DFT results

compound & space group & system & experimental value & theory & remark & result \\
\hline
phenacite-type Ge3N4 & - & - & a = 8.038, c = 3.074 Å (powder) & GGA-PBEsol & - & lattice parameter along the a axis 8.055 Å \\
trigonal Te & - & - & a = 4.457, c = 5.929 Å (trigonal, 300 K) & vdW-DF2 & - & lattice parameter along the a axis 4.865 Å; lattice parameter c 6.052 Å \\
chalcostibite CuSbS2 & Pnma & - & - & r2SCAN+D3 & of the electrons alone, at long wavelengths & refractive index (RI) 3.51; optical anisotropy Δn 0.181 \\
zircon-type ScPO4 & I41/amd & - & a = 6.573, c = 5.792 Å (powder X-ray diffraction) & rVV10 & - & lattice parameter along the a axis 6.638 Å; lattice parameter c 5.862 Å \\
SbO2 & Pna21 & - & formation enthalpy = -214 kcal/mol for Sb2O4 (orthorhombic, 298 K) & PBE+D3 & - & heat of formation -1.39 eV atom⁻¹ \\
ilmenite FeTiO3 & R-3 & - & - & r2SCANh & - & second-order elastic constant C33 258 GPa; second-order elastic constant C44 59.2 GPa; second-order elastic constant C66 76.9 GPa \\
gamma-Ni31Si12 & - & - & volume = 11.01 Å³/atom (diffraction) & GGA-PBE & - & average volume per atom 11.0 Å^3/atom \\
monoclinic TlGaSe2 & C2/c & r2SCAN+rVV10 optimized structure & band gap = 1.95 eV (monoclinic, indirect) & HSE & - & computed band gap Eg 1.83 eV \\
α-quartz GeO2 & - & - & volume = 13.54 Å³/atom (298 K, diffraction) & r²SCAN & - & average volume per atom 13.6 Å^3/atom \\
orthorhombic perovskite NaMgF3 & - & - & volume = 11.31 Å³/atom (diffraction) & B3LYP & - & average volume per atom 11.4 Å^3/atom \\
rock-salt EuS & Fm-3m & - & C11 = 130 GPa (ultrasonic velocity), C12 = 11 GPa (cubic, 77 K) & revPBE & - & polycrystalline shear modulus G 36.2 GPa; isotropic Young's modulus 86.2 GPa; ν_iso 0.191; second-order elastic constant C11 117 GPa; second-order elastic constant C12 11.2 GPa; second-order elastic constant C13 11.2 GPa \\
trippkeite (CuAs2O4) & - & - & - & GGA-PBE & - & bulk modulus 15 GPa \\
CdI2-type CoBr2 & - & - & - & RPBE & - & static k value 6.8 \\
chalcopyrite AgGaSe2 & - & - & formation enthalpy = -239.4 kJ/mol (298 K, EMF) & rVV10 & - & heat of formation -0.40 eV atom⁻¹ \\
rock-salt CaO & Fm-3m & with r2SCAN cell and atomic positions & volume = 13.92 Å³/atom (300 K, diffraction) & AFQMC & in a supercell of 8 atoms, carried to the infinite crystal by the RPA & average volume per atom 13.9 Å^3/atom \\
cubanite (CuFe2S3) & Pnma & - & - & OFR2 & in its own antiferromagnetic order & net spin moment 0.00 μB per atom \\
RbSb & P212121 & on the r2SCAN+rVV10 structure & band gap = 0.88 eV & HSE06 with spin-orbit coupling & - & computed band gap Eg 1.08 eV \\
NaAsSe2 & Pbca & - & volume = 26.13 Å³/atom (diffraction) & r2SCANh & - & average volume per atom 26.8 Å^3/atom \\
barium hexaferrite (BaFe12O19) & - & - & - & HSE06+D3 & D3 may have made this false & heat of formation -1.88 eV atom⁻¹ \\
CaB6 & Pm-3m & - & formation enthalpy = -28.6 kcal/mol (298 K) & LAK & - & heat of formation -0.47 eV atom⁻¹ \\
FeV2O4 & Fd-3m & - & - & PBE+U & - & heat of formation -2.25 eV atom⁻¹ \\
tetragonal BiOI & P4/nmm & - & - & r2SCAN0 & without LO-TO splitting & highest-frequency Γ mode without LO–TO splitting 477 cm^-1 \\
defect chalcopyrite HgIn2Te4 & - & - & - & vdW-DF2 & - & heat of formation -0.25 eV atom⁻¹ \\
chalcopyrite CdSnP2 & I-42d & on the r2SCAN+rVV10 structure & band gap = 1.17 eV (chalcopyrite) & G₀W₀@HSE06 & - & computed smallest direct gap 1.33 eV \\
cubic Zr3N4 & - & with r2SCAN cell and atomic positions & band gap = 1.6 eV (cubic (c-Zr3N4)) & B3LYP & - & computed band gap Eg 2.04 eV \\
Cs2W3O9(TeO3) & P63 & - & - & PBE+D3 & - & static k value 22.1 \\
hexagonal Sc3In & P63/mmc & - & a = 6.421 Å (Ni3Sn type) & HSE & - & lattice parameter along the a axis 6.400 Å; lattice parameter c 5.237 Å \\
FeSi-type CoSi & - & - & - & rev-vdW-DF2 & - & net spin moment 0.00 μB per atom \\
zinc-blende GaN & - & - & GaN (P63mc): volume = 11.52 Å³/atom (diffraction) & r2SCANh & - & average volume per atom 11.3 Å^3/atom \\
Ba2BiInSe5 & Cmc21 & - & - & HSE06, corrected for spin-orbit coupling & - & computed smallest direct gap 1.97 eV \\
ICl & P21/c & - & formation enthalpy = -8.4 kcal/mol (298 K) & MACE-MPA-0 (a learned potential that was trained on PBE), at its own relaxed structure and not DFT's & - & heat of formation -0.16 eV atom⁻¹ \\
Sn2P2Se6 & P21/c & - & band gap = 1.73 eV (single crystal) & HSE & - & computed smallest direct gap 2.13 eV \\